| crystal | space group | method | modulus of rigidity [GPa] | tensile modulus [GPa] | expt. |
|---|---|---|---|---|---|
| aluminium antimonide | Pm-3n | r²SCAN+rVV10 | 18 | 46 | AlSb (F-43m): shear modulus 31.9 GPa, Young's modulus 83 GPa (polycrystal, 298 K) |
| Al16O23 | C2 | r²SCAN+rVV10 | 157 | 389 | - |
| Ti2ON | R-3m | r2SCAN meta-GGA | 139 | 353 | - |
| Ta3C2 | P63/mmc | r2SCAN meta-GGA | 166 | 418 | - |
| Rb2NpO4 | I4/mmm | r2SCAN meta-GGA | 27 | 69 | - |
| LiMg2Pt | Fm-3m | r2SCAN meta-GGA | 38 | 97 | - |
| Ti5Mo3 | Pmm2 | r2SCAN meta-GGA | 24 | 68 | - |
| CsLiGa2Te2Se2 | P21/m | r²SCAN+rVV10 | 11 | 28 | - |
| Ho3Cu3AlSi2 | P-62m | r2SCAN meta-GGA | 54 | 136 | - |
| orthorhombic LISe | - | r²SCAN+rVV10 | 14 | 38 | - |
| ScAsO3 | R-3 | r2SCAN meta-GGA | 21 | 53 | - |
| LaGeTaO6 | P312 | r2SCAN meta-GGA | 60 | 158 | - |
| cubic AlV2O4 | - | r2SCAN meta-GGA | 93 | 245 | - |
| layered perovskite Sr2MoO4 | I4/mmm | r2SCAN meta-GGA | 76 | 193 | - |
| Li2CdSiS4 | I-42m | r²SCAN+rVV10 | 17 | 42 | - |
| trigonal potassium germanium fluoride | - | r2SCAN meta-GGA | 16 | 43 | - |